trigonal Be₃S₄Te₂Zn₃ (space group P3m1) ((0001)-plane biaxial strain: -1.5%) was studied in PET-OMat-S (machine-learned potential), where its mean atomic volume equals 20 A^3/atom.
Within GGA-PBEsol, rhombohedral BGa₂InSb₄ (space group R3m) (at 2 GPa) is found to have a mean atomic volume of 26 A^3/atom.
BaTl2Se2O8 (space group R-3m) was studied in r²SCAN, where its mean atomic volume equals 17 A^3/atom.
tetragonal PbTe₂Zn (space group P4/mmm) was studied in GGA-PBEsol, where its mean atomic volume equals 26 A^3/atom.
Within rVV10, BNH2 (space group P43212) (at 1 GPa) is found to have a mean atomic volume of 9 A^3/atom. As measured, BNH2 (P43212) at ambient pressure has a volume of 10.14 Å³/atom (diffraction).
monoclinic C₂H₁₂B₂N₂ (space group P2₁/c) was studied in r2SCAN+rVV10, where its mean atomic volume equals 7 A^3/atom. In the lab, C2H12B2N2 (P21/c) shows a volume of 7.55 Å³/atom (100 K, diffraction).
Within rVV10, monoclinic C₁₀F₈ (space group P2₁/c) (+2.4% uniaxial deformation along [010]) is found to have a mean atomic volume of 12 A^3/atom. As measured, unstrained C10F8 (P21/c) has a volume of 11.76 Å³/atom (100 K, diffraction).
Within HSE, rhombohedral Al₃GaInSb₅ (space group R3m) is found to have a mean atomic volume of 30 A^3/atom.
Au7Cu (space group I4/mmm) was studied in BEEF-vdW, where its mean atomic volume equals 18 A^3/atom.
Within GGA-PBEsol, trigonal LuMgNi₂P₂ (space group P3̄m1) is found to have a mean atomic volume of 15 A^3/atom.
monoclinic HfPtSnTe₆ (space group Cm) was studied in MACE-MPA-0 (machine-learned potential), where its mean atomic volume equals 31 A^3/atom.
Mg2Ru2Ga3 (space group C2/m) was studied in GGA-PBEsol, where its mean atomic volume equals 16 A^3/atom.
Within r²SCAN, orthorhombic HfMgO₄Sn (space group Imma) is found to have a mean atomic volume of 14 A^3/atom.
Within HSE, Cu3Pt2Ni (space group P3m1) is found to have a mean atomic volume of 13 A^3/atom.
ThCr2Si2-type As₂BaPd₂ was studied in PET-OMAD-S (machine-learned potential), where its mean atomic volume equals 21 A^3/atom.
tetragonal IrNiSi (space group P4/nmm) was studied in GGA-PBEsol, where its mean atomic volume equals 12 A^3/atom.